DFT results

We ran r2SCAN on Sr₂Mo₄Si₃GeC₂ [I4mm] and found that its volume is 17 Å³ per atom.
We ran PBEsol on BeCdZn₂Te₄ (beryllium cadmium zinc telluride) [R3m] and found that its energy of formation is -0.3 eV per atom.
We ran PBEsol on RbAlBr₆ (rubidium aluminum bromide) [P1] and found that its volume is 38 Å³ per atom.
We ran optB86b-vdW on NaMoAl2F6 [Fm-3m] (on the lattice of NaMoTl2F6) and found that its net moment is 0.3 μB per atom.
When γ-GaSe [R3m] ([1-100] axis strained uniaxially by +1.6%) is calculated with HSE06+D3 (remark: doubtful: two programs disagree under rev-vdW-DF2), the calculated band gap is 1.7 eV. When unstrained GaSe (R3m) is measured, the band gap is 2.0 eV.
When In₃Al₃AsN₄Sb [Cm] is calculated with HISS+SOC, the calculated band gap is 0.0 eV.
We ran r2SCAN on Zn₂ScIn₃O₈ (zinc scandium indium oxide) [R-3m] and found that its energy of formation is -2.1 eV per atom.
When FeWB4 [Immm] is calculated with HSE06 (remark: doubtful), the lowest optical phonon at the zone centre (negative if imaginary) is 162.8 cm⁻¹.